{"compound": "MgAuAl2", "space_group": "Cmcm", "method": "r²SCAN", "shear modulus [GPa]": 43.4, "tensile modulus [GPa]": 113, "ν": 0.30, "ρ_calc [g/cm^3]": 6.37, "bulk modulus under hydrostatic loading [GPa]": 95.6, "universal anisotropy index A^U": 0.76}
{"compound": "rhombohedral LaNi₄As₂ (lanthanum nickel arsenide)", "space_group": "R3̄m", "method": "r²SCAN", "shear modulus [GPa]": 33.2, "tensile modulus [GPa]": 92.3, "ν": 0.39, "ρ_calc [g/cm^3]": 8.16, "bulk modulus under hydrostatic loading [GPa]": 139, "universal anisotropy index A^U": 41}
{"compound": "tetragonal Mg₃Ag₂ intermetallic", "space_group": "I4/mmm", "method": "r²SCAN", "shear modulus [GPa]": 30.8, "tensile modulus [GPa]": 79.1, "ν": 0.28, "ρ_calc [g/cm^3]": 5.09, "bulk modulus under hydrostatic loading [GPa]": 60.4, "universal anisotropy index A^U": 3.2}
{"compound": "Gd2Au2Sn", "space_group": "P4/mbm", "method": "r²SCAN", "shear modulus [GPa]": 34.2, "tensile modulus [GPa]": 90.6, "ν": 0.33, "ρ_calc [g/cm^3]": 11.4, "bulk modulus under hydrostatic loading [GPa]": 87.2, "universal anisotropy index A^U": 0.28}
{"compound": "rhombohedral CaY₃Au₄ intermetallic", "space_group": "R3̄m", "method": "r²SCAN", "shear modulus [GPa]": 30.0, "tensile modulus [GPa]": 80.2, "ν": 0.34, "ρ_calc [g/cm^3]": 9.84, "bulk modulus under hydrostatic loading [GPa]": 83.1, "universal anisotropy index A^U": 0.01}
{"compound": "hexagonal Y₅AuSn₃ intermetallic", "space_group": "P6₃/mcm", "method": "r²SCAN", "shear modulus [GPa]": 41.8, "tensile modulus [GPa]": 104, "ν": 0.25, "ρ_calc [g/cm^3]": 6.81, "bulk modulus under hydrostatic loading [GPa]": 66.1, "universal anisotropy index A^U": 0.19}
{"compound": "hexagonal Ni₃In₂Sn intermetallic", "space_group": "P6/mmm", "method": "r²SCAN", "shear modulus [GPa]": 53.2, "tensile modulus [GPa]": 139, "ν": 0.31, "ρ_calc [g/cm^3]": 8.55, "bulk modulus under hydrostatic loading [GPa]": 121, "universal anisotropy index A^U": 0.25}
{"compound": "rhombohedral TlBiS₂ (thallium bismuth sulfide)", "space_group": "R3̄m", "lab value": "bulk modulus = 37.65 GPa (powder, equation of state under pressure)", "method": "r²SCAN+rVV10", "shear modulus [GPa]": 24.9, "tensile modulus [GPa]": 63.9, "ν": 0.28, "ρ_calc [g/cm^3]": 7.41, "bulk modulus under hydrostatic loading [GPa]": 48.7, "universal anisotropy index A^U": 1.6}
{"compound": "orthorhombic RuSi (ruthenium silicide)", "space_group": "Immm", "lab value": "RuSi (cubic, T^4, P213): density = 8.3 g/cm³", "method": "r²SCAN", "shear modulus [GPa]": 117, "tensile modulus [GPa]": 302, "ν": 0.29, "ρ_calc [g/cm^3]": 8.07, "bulk modulus under hydrostatic loading [GPa]": 236, "universal anisotropy index A^U": 0.76}
{"compound": "SrNiS2", "space_group": "P4/nmm", "method": "r²SCAN", "shear modulus [GPa]": 27.1, "tensile modulus [GPa]": 70.4, "ν": 0.30, "ρ_calc [g/cm^3]": 4.31, "bulk modulus under hydrostatic loading [GPa]": 58.2, "universal anisotropy index A^U": 1.5}
{"compound": "orthorhombic BaYCuTe₂S", "space_group": "Cmcm", "method": "r²SCAN+rVV10", "shear modulus [GPa]": 32.1, "tensile modulus [GPa]": 79.6, "ν": 0.24, "ρ_calc [g/cm^3]": 5.79, "bulk modulus under hydrostatic loading [GPa]": 50.8, "universal anisotropy index A^U": 0.24}
{"compound": "orthorhombic YAgTeSe", "space_group": "Cmm2", "method": "r²SCAN+rVV10", "shear modulus [GPa]": 24.9, "tensile modulus [GPa]": 64.7, "ν": 0.30, "ρ_calc [g/cm^3]": 6.30, "bulk modulus under hydrostatic loading [GPa]": 53.6, "universal anisotropy index A^U": 0.51}
{"compound": "triclinic CaAs₃ (calcium arsenide)", "space_group": "P1̄", "lab value": "density = 4.78 g/cm³ (CaP3 type, X-ray density, X-ray diffraction)", "method": "r²SCAN", "shear modulus [GPa]": 28.1, "tensile modulus [GPa]": 69.9, "ν": 0.25, "ρ_calc [g/cm^3]": 4.69, "bulk modulus under hydrostatic loading [GPa]": 45.2, "universal anisotropy index A^U": 1.8}
{"compound": "hexagonal SrPdIn intermetallic", "space_group": "P6̄2m", "method": "r²SCAN", "shear modulus [GPa]": 19.4, "tensile modulus [GPa]": 52.4, "ν": 0.35, "ρ_calc [g/cm^3]": 6.88, "bulk modulus under hydrostatic loading [GPa]": 58.1, "universal anisotropy index A^U": 1.3}
{"compound": "monoclinic Ta₅NbC₆ (tantalum niobium carbide)", "space_group": "C2/m", "method": "r²SCAN", "shear modulus [GPa]": 229, "tensile modulus [GPa]": 560, "ν": 0.22, "ρ_calc [g/cm^3]": 13.3, "bulk modulus under hydrostatic loading [GPa]": 335, "universal anisotropy index A^U": 0.27}
{"compound": "La2Co2Sn", "space_group": "C2/c", "method": "r²SCAN", "shear modulus [GPa]": 30.2, "tensile modulus [GPa]": 77.4, "ν": 0.28, "ρ_calc [g/cm^3]": 7.42, "bulk modulus under hydrostatic loading [GPa]": 58.4, "universal anisotropy index A^U": 0.12}
{"compound": "rhombohedral AgAsS₂O₈", "space_group": "R3̄", "method": "r²SCAN", "shear modulus [GPa]": 22.1, "tensile modulus [GPa]": 56.9, "ν": 0.29, "ρ_calc [g/cm^3]": 4.24, "bulk modulus under hydrostatic loading [GPa]": 40.6, "universal anisotropy index A^U": 0.82}
{"compound": "PdRuF6", "space_group": "P-31c", "method": "r²SCAN", "shear modulus [GPa]": 22.5, "tensile modulus [GPa]": 58.3, "ν": 0.30, "ρ_calc [g/cm^3]": 5.15, "bulk modulus under hydrostatic loading [GPa]": 47.2, "universal anisotropy index A^U": 0.89}
{"compound": "Y2Pt4InAl", "space_group": "P-3m1", "method": "r²SCAN", "shear modulus [GPa]": 43.3, "tensile modulus [GPa]": 117, "ν": 0.36, "ρ_calc [g/cm^3]": 11.7, "bulk modulus under hydrostatic loading [GPa]": 136, "universal anisotropy index A^U": 0.40}
{"compound": "triclinic Ba₄HfN₄ (barium hafnium nitride)", "space_group": "P1̄", "method": "r²SCAN", "shear modulus [GPa]": 20.6, "tensile modulus [GPa]": 55.3, "ν": 0.34, "ρ_calc [g/cm^3]": 6.47, "bulk modulus under hydrostatic loading [GPa]": 55.3, "universal anisotropy index A^U": 1.3}
{"compound": "orthorhombic C₄H₃N₃O₄Zn", "space_group": "Pca2₁", "method": "r²SCAN+rVV10", "shear modulus [GPa]": 5.4, "tensile modulus [GPa]": 14.9, "ν": 0.38, "ρ_calc [g/cm^3]": 2.18, "bulk modulus under hydrostatic loading [GPa]": 18.5, "universal anisotropy index A^U": 2.2}
{"compound": "monoclinic BaAuScS₃ (barium gold scandium sulfide)", "space_group": "P2₁/m", "method": "r²SCAN", "shear modulus [GPa]": 26.7, "tensile modulus [GPa]": 69.4, "ν": 0.30, "ρ_calc [g/cm^3]": 5.67, "bulk modulus under hydrostatic loading [GPa]": 56.8, "universal anisotropy index A^U": 1.0}
{"compound": "tetragonal SrAuGa₆ intermetallic", "space_group": "P4/mmm", "method": "r²SCAN", "shear modulus [GPa]": 22.7, "tensile modulus [GPa]": 61.3, "ν": 0.35, "ρ_calc [g/cm^3]": 7.24, "bulk modulus under hydrostatic loading [GPa]": 66.5, "universal anisotropy index A^U": 0.46}
{"compound": "KLi2PS4", "space_group": "I-42m", "method": "r²SCAN", "shear modulus [GPa]": 18.3, "tensile modulus [GPa]": 45.9, "ν": 0.26, "ρ_calc [g/cm^3]": 2.06, "bulk modulus under hydrostatic loading [GPa]": 30.4, "universal anisotropy index A^U": 0.32}
{"compound": "tetragonal Y₂MnIr₃P₄ (yttrium manganese iridium phosphide)", "space_group": "P4̄m2", "method": "r²SCAN", "shear modulus [GPa]": 54.9, "tensile modulus [GPa]": 148, "ν": 0.35, "ρ_calc [g/cm^3]": 9.54, "bulk modulus under hydrostatic loading [GPa]": 162, "universal anisotropy index A^U": 0.16}
{"compound": "hexagonal RbMo₃Se₃ (rubidium molybdenum selenide)", "space_group": "P6₃/m", "method": "r²SCAN", "shear modulus [GPa]": 19.0, "tensile modulus [GPa]": 47.9, "ν": 0.26, "ρ_calc [g/cm^3]": 5.87, "bulk modulus under hydrostatic loading [GPa]": 25.1, "universal anisotropy index A^U": 5.0}
{"compound": "hexagonal Ti₄GaGeN₂", "space_group": "P6̄m2", "method": "r²SCAN", "shear modulus [GPa]": 110, "tensile modulus [GPa]": 274, "ν": 0.24, "ρ_calc [g/cm^3]": 5.86, "bulk modulus under hydrostatic loading [GPa]": 176, "universal anisotropy index A^U": 0.13}
{"compound": "cubic WAl₆Ge (tungsten aluminum germanide)", "space_group": "Pm3̄", "method": "r²SCAN", "shear modulus [GPa]": 100, "tensile modulus [GPa]": 237, "ν": 0.19, "ρ_calc [g/cm^3]": 5.57, "bulk modulus under hydrostatic loading [GPa]": 125, "universal anisotropy index A^U": 0.04}
{"compound": "orthorhombic Ag₂MgCr₂O₈ (silver magnesium chromium oxide)", "space_group": "Amm2", "method": "r²SCAN", "shear modulus [GPa]": 14.5, "tensile modulus [GPa]": 40.5, "ν": 0.40, "ρ_calc [g/cm^3]": 4.37, "bulk modulus under hydrostatic loading [GPa]": 63.3, "universal anisotropy index A^U": 1.2}
{"compound": "monoclinic La₆BiAs₃Te₂", "space_group": "C2/m", "method": "r²SCAN+rVV10", "shear modulus [GPa]": 36.9, "tensile modulus [GPa]": 93.1, "ν": 0.26, "ρ_calc [g/cm^3]": 6.61, "bulk modulus under hydrostatic loading [GPa]": 65.1, "universal anisotropy index A^U": 1.5}
{"compound": "tetragonal Cu₄Zn₅ intermetallic", "space_group": "I4/mmm", "method": "r²SCAN", "shear modulus [GPa]": 32.1, "tensile modulus [GPa]": 88.9, "ν": 0.38, "ρ_calc [g/cm^3]": 8.50, "bulk modulus under hydrostatic loading [GPa]": 128, "universal anisotropy index A^U": 27}
{"compound": "tetragonal LaMg₂InSi (lanthanum magnesium indium silicide)", "space_group": "I4mm", "method": "r²SCAN", "shear modulus [GPa]": 34.0, "tensile modulus [GPa]": 85.5, "ν": 0.26, "ρ_calc [g/cm^3]": 4.57, "bulk modulus under hydrostatic loading [GPa]": 58.6, "universal anisotropy index A^U": 0.31}